Simulation summary

GGA-PBE predicts that BeCu4O6 (R-3m) has a unit-cell parameter a of 6.016 Å, a c-axis length of 12.35 Å, a crystal density of 4.623 g/cc and a nearest-neighbor distance averaged over all atoms of 1.893 Å.
PBE+D3 gives Mg3Zn4O7 (No. 160) (R3m ordering, 29% unlike pairs) a harmonic mean of the directional hole effective masses of 0.883 m₀.
Experiment gives BiNbO4 (Pnna) a highest zone-centre phonon of 894 cm⁻¹ (powder, Raman scattering at room temperature). SevenNet-l3i5 (machine-learned potential) predicts that BiNbO4 (No. 65) (remark: without LO-TO splitting) has a top zone-centre optical mode of 708 cm⁻¹.
GGA-PBEsol predicts that CsRbSnF6 (No. 156) ((10-10) plane strained biaxially by +2%, remaining dimensions unchanged) has an energy relative to the unstrained structure of 0.996 meV atom⁻¹ and a mean in-plane stress (negative in compression) of 0.929 GPa.
PET-OMat-S (machine-learned potential) predicts that HfTaCSi (R3m) has an elastic modulus C44 of 22.55 GPa, a VRH Poisson's ratio of 0.387, a longitudinal wave speed c_L in a polycrystal of 4.595 km s⁻¹, an aggregate shear-wave velocity V_S of 1.974 km s⁻¹ and a Debye temperature (elastic) of 270.4 K.
r²SCAN predicts that Pd3Au (No. 139) has a mean atomic volume of 15.5 Å3/atom.
GGA-PBEsol gives ordered Si0.25Ge0.75 (No. 8) a crystal density of 4.604 g/cc, a nearest-neighbor distance averaged over all atoms of 2.418 Å, a unit-cell parameter a of 13.17 Å, a lattice parameter b of 3.975 Å, a c-axis length of 11.24 Å and a lattice parameter β (conventional cell) of 115.2 °.
As measured, SnTe (Fm-3m) has a volume of 31.55 Å³/atom (diffraction). PET-OMAD-S (machine-learned potential) gives rock-salt SnTe (Fm-3m) a mean atomic volume of 31.0 Å3/atom.
r2SCAN+D3(BJ) gives PtSeS (No. 156) a calculated direct band gap of 0.764 eV.
GGA-PBE gives AgAuTe (Cmcm) (remark: without LO-TO splitting) a top zone-centre optical mode of 181 cm⁻¹.
revPBE+D3(BJ) gives SD-Li2PNO2 (biaxially strained by +1% in the (010) plane) an energy relative to the unstrained structure of 1.216 meV atom⁻¹ and a mean in-plane stress (negative in compression) of 2.040 GPa.
GGA-PBEsol gives CaSrNF (No. 160) (biaxially strained by +0.5% in the (0001) plane) (remark: without LO-TO splitting) a top zone-centre optical mode of 447 cm⁻¹.